DFT results

ordered Mg$_{0.8}$Cd$_{0.2}$S (I-4m2, tetragonal) by HSE03 → calculated E$_{g}$ (direct) 3.591 eV
β-Si$_{3}$N$_{4}$(0001) slab, 4.4 Å film by PBE+D3(BJ) → calculated E$_{g}$ (direct) 1.498 eV [experimental value: bulk Si3N4 (cubic spinel, Fd-3m): band gap = 4.8 eV (powder, soft X-ray absorption and emission spectroscopy)]
ordered GaP$_{0.4}$As$_{0.6}$(100) slab (Imm2, orthorhombic), 5.9 Å film by HSE06@PBE → calculated E$_{g}$ (direct) 1.216 eV [experimental value: bulk GaP0.4As0.6 (alloy, F-43m): band gap = 1.91 eV (300 K)]
Cu4OS (P-43m), (110) surface, 9.6 Å film by HSE (remark: doubtful: the step to a band edge, which was taken from another method's bands, may not hold here) → calculated E$_{g}$ (direct) 0.900 eV
ordered Ge$_{0.5}$Si$_{0.5}$O$_{2}$(001) slab (P2$_{1}$, monoclinic), 21.4 Å film by HSE06@PBE → calculated E$_{g}$ (direct) 4.673 eV
ordered Sc$_{0.75}$Al$_{0.25}$N (C2/m, monoclinic) by HSEsol → calculated E$_{g}$ (direct) 2.394 eV
BN (F-43m), (110) surface, 14.0 Å film by RPBE → calculated E$_{g}$ (direct) 2.993 eV [experimental value: BN (hexagonal (h-BN), P63/mmc): smallest direct gap = 6.4 eV (film, 300 K, photocurrent spectroscopy)]
rock-salt BaTe (Fm-3m), (110) surface, 12.5 Å film by r2SCAN+rVV10 → calculated E$_{g}$ (direct) 1.515 eV
Hf$_{3}$ZrS$_{4}$Se$_{4}$ (P3m1, trigonal), isolated sheet, 2 layers by PBE0@PBE → calculated E$_{g}$ (direct) 2.103 eV
Sb$_{2}$Te$_{3}$ (R-3m, rhombohedral), isolated sheet, 1 layer by HSE → calculated E$_{g}$ (direct) 1.241 eV
Bi2Sb4Se6Te3 (C2/m) by PBE+D3(BJ) → calculated E$_{g}$ (direct) 0.233 eV
SnSiGe2 (P3m1), (11-20) surface, 4.1 Å film, hydrogen-capped by DFT-LDA → calculated E$_{g}$ (direct) 2.737 eV
ScAl$_{2}$N$_{3}$ (P-3m1, trigonal) by BLYP → calculated E$_{g}$ (direct) 2.576 eV
BeCdZnSe3 (P3m1), (11-20) surface, 4.0 Å film by HSE06@PBE → calculated E$_{g}$ (direct) 3.438 eV
Cs3BrI2 (Cmmm) by GGA-PBEsol → calculated E$_{g}$ (direct) 3.866 eV
InAlS$_{3}$ (Cm, monoclinic), isolated sheet, 2 layers by PBEsol+D3(BJ) → calculated E$_{g}$ (direct) 1.708 eV
K$_{2}$Au$_{2}$GeSe$_{4}$ (Fddd, orthorhombic) by HSE06@PBE → calculated E$_{g}$ (direct) 1.978 eV
Cd2PCl (P3m1), (11-20) surface, 4.3 Å film by HSE → calculated E$_{g}$ (direct) 3.204 eV
tetragonal ZrO$_{2}$(100) slab, 7.2 Å film by HSE06@PBE → calculated E$_{g}$ (direct) 5.369 eV [experimental value: ZrO2 (tetragonal, P42/nmc): smallest direct gap = 5.87 eV (film, nanostructure, 5 nm layers in Al2O3 nanolaminate, Al2O3 absorption subtracted, optical transmission and reflection)]
2H-SnS$_{2}$ (P-3m1, trigonal) by PBE0@PBE → calculated E$_{g}$ (direct) 3.281 eV [experimental value: smallest direct gap = 2.88 eV (CdI2 type (C6), direct transition, optical absorption)]
C(10-11) slab (R-3, rhombohedral), 4.0 Å film, hydrogen-capped by HSE06@PBE → calculated E$_{g}$ (direct) 5.276 eV [experimental value: bulk C (diamond, Fd-3m): smallest direct gap = 7.2 eV (298 K)]
PbSnSTe(11-20) slab (R3m, rhombohedral), 6.5 Å film by HSE → calculated E$_{g}$ (direct) 0.840 eV
thortveitite-type Zn$_{2}$V$_{2}$O$_{7}$(110) slab, 15.1 Å film by HSE → calculated E$_{g}$ (direct) 3.801 eV
Mg$_{2}$ZnO$_{3}$(100) slab (P2$_{1}$/m, monoclinic), 5.1 Å film by DFT-LDA → calculated E$_{g}$ (direct) 0.974 eV
tetragonal BiOCl (P4/nmm), sheet, 1 layer by DFT-LDA → calculated E$_{g}$ (direct) 3.371 eV [experimental value: bulk BiOCl (P4/nmm): smallest direct gap = 3.5 eV (298 K, optical absorption)]
NaCl-type MgSe(001) slab, 16.3 Å film by HSE06@PBE → calculated E$_{g}$ (direct) 3.013 eV [experimental value: bulk MgSe (zincblende, F-43m): band gap = 4.0 eV]
Al$_{2}$GaAs$_{3}$(11-20) slab (P3m1, trigonal), 4.0 Å film by GGA-PBE → calculated E$_{g}$ (direct) 1.950 eV
Al2NP (P3m1), (11-20) surface, 3.5 Å film by revPBE → calculated E$_{g}$ (direct) 2.745 eV
GaAlB$_{2}$N$_{4}$ (Cm, monoclinic) by PBE0@PBE → calculated E$_{g}$ (direct) 6.084 eV
MgSn$_{3}$O$_{4}$ (I4mm, tetragonal), isolated sheet, 2 layers by HSE06@PBE → calculated E$_{g}$ (direct) 2.670 eV
AlAs by HSE06@PBE → calculated E$_{g}$ (direct) 2.795 eV [experimental value: smallest direct gap = 3.02 eV (at room temperature)]
rocksalt NaF(001) slab, 6.9 Å film by HSE06@PBE → calculated E$_{g}$ (direct) 7.676 eV [experimental value: bulk NaF (NaCl structure, Fm-3m): band gap = 11.6 eV]